Calculated properties

- (11$\bar{2}$0) hexagonal BaZnGe surface (#194), 8.8 Å film: HSE06 theoretical minimum direct energy gap 0.537 eV
- (100) orthorhombic InGaBSb$_3$ surface (#44), 4.1 Å film: sX-LDA theoretical minimum direct energy gap 0.572 eV
- (11$\bar{2}$0) rhombohedral HfAuN surface (#166), 10.5 Å film: HSE06 theoretical minimum direct energy gap 0.608 eV
- WMoS2Te2 (P2/m), sheet, 2 layers: HSE06+D3 theoretical minimum direct energy gap 1.770 eV
- In3Al2As4Sb (Imm2), (010) surface, 4.3 Å film: r2SCAN theoretical minimum direct energy gap 1.502 eV
- BaN6 (P21/m), (010) surface, 10.8 Å film: MS1 theoretical minimum direct energy gap 4.285 eV
- FeAl3 (P42/mnm): HSE06 theoretical minimum direct energy gap 1.344 eV
- rhombohedral La$_2$PbI$_2$ (#166): HSE06+D3 theoretical minimum direct energy gap 0.825 eV
- (110) monoclinic strontium pyrovanadate surface (#12), 17.6 Å film: mBEEF theoretical minimum direct energy gap 3.714 eV; vs experiment: bulk Sr2V2O7 (P-1): band gap = 2.97 eV (powder, UV-visible absorption edge)
- PtSnSe, (100) surface slab, about 9 Å thick, with Ge for the outermost Sn: LDA (remark: doubtful: the gap is so narrow that the bands may be crossed or inverted) theoretical minimum direct energy gap 0.273 eV
- (010) monoclinic In$_2$PSb surface (#8), 10.9 Å film: HISS+SOC theoretical minimum direct energy gap 1.624 eV
- (100) tetragonal Ga$_2$Al$_3$As$_3$Sb$_2$ surface (#119), 8.3 Å film: HSE06 theoretical minimum direct energy gap 1.650 eV
- (100) tetragonal In$_2$AlPSb$_2$ surface (#119), 4.4 Å film: HSE06 theoretical minimum direct energy gap 1.491 eV
- (11$\bar{2}$0) rhombohedral CdGaAsS surface (#160), 8.1 Å film: HSE06 theoretical minimum direct energy gap 2.339 eV
- B-type yttria: HISS theoretical minimum direct energy gap 6.659 eV; vs experiment: Y2O3 (cubic, Ia-3): band gap = 5.6 eV
- (11$\bar{2}$0) hexagonal FrYO$_2$ surface (#194), 7.1 Å film: HISS theoretical minimum direct energy gap 3.378 eV
- (010) monoclinic YSbS$_3$ surface (#11), 6.1 Å film: vdW-DF3-opt1 theoretical minimum direct energy gap 1.106 eV
- Tl2ZrBr6, (001) film, about 12 Å thick (on the ordered crystal's own axes), with I for the outermost Br: HSE06 theoretical minimum direct energy gap 3.306 eV
- (010) monoclinic titanium orthosilicate surface (#14), 8.8 Å film: HISS theoretical minimum direct energy gap 4.832 eV
- (110) cubic Ba$_2$MgSeO$_6$ surface (#225), 8.4 Å film: HSE06 theoretical minimum direct energy gap 2.708 eV
- (11$\bar{2}$0) rhombohedral In$_3$Al$_2$N$_2$P$_3$ surface (#160), 3.8 Å film: PBEsol theoretical minimum direct energy gap 1.800 eV
- (100) tetragonal Sr$_2$ScO$_3$Cl surface (#129), 6.1 Å film: r2SCAN theoretical minimum direct energy gap 3.157 eV
- (110) monoclinic CaZnP surface (#12), 7.4 Å film: AM05 (remark: doubtful: the gap is so narrow that the bands may be crossed or inverted) theoretical minimum direct energy gap 0.200 eV
- MgCd4Te5 (R3m): HISS theoretical minimum direct energy gap 2.058 eV
- monoclinic SnGeSSe$_3$ (#8), free-standing 2D crystal, 2 layers: PBEsol+D3(BJ) (remark: doubtful: the gap is so narrow that the bands may be crossed or inverted) theoretical minimum direct energy gap 0.224 eV
- tetragonal MgZn$_2$SSe$_2$ (#119): r2SCAN+SOC theoretical minimum direct energy gap 2.356 eV
- Tl2Cu2HfSe4 (C2/m): r2SCAN theoretical minimum direct energy gap 0.414 eV
- (110) tetragonal GeSi$_2$ surface (#141), 6.9 Å film, hydrogen-capped: WC theoretical minimum direct energy gap 1.609 eV
- (11$\bar{2}$0) hexagonal LiBaBi surface (#194), 5.0 Å film: HSE06 theoretical minimum direct energy gap 0.928 eV
- orthorhombic AuHS (#39), free-standing 2D crystal, 3 layers: HSE12 theoretical minimum direct energy gap 3.271 eV
- rhombohedral BeCd$_2$ZnS$_4$ (#160): HSE03 theoretical minimum direct energy gap 2.415 eV
- Ba4As2O (I4mm), (100) surface, 10.1 Å film: N12-SX theoretical minimum direct energy gap 0.842 eV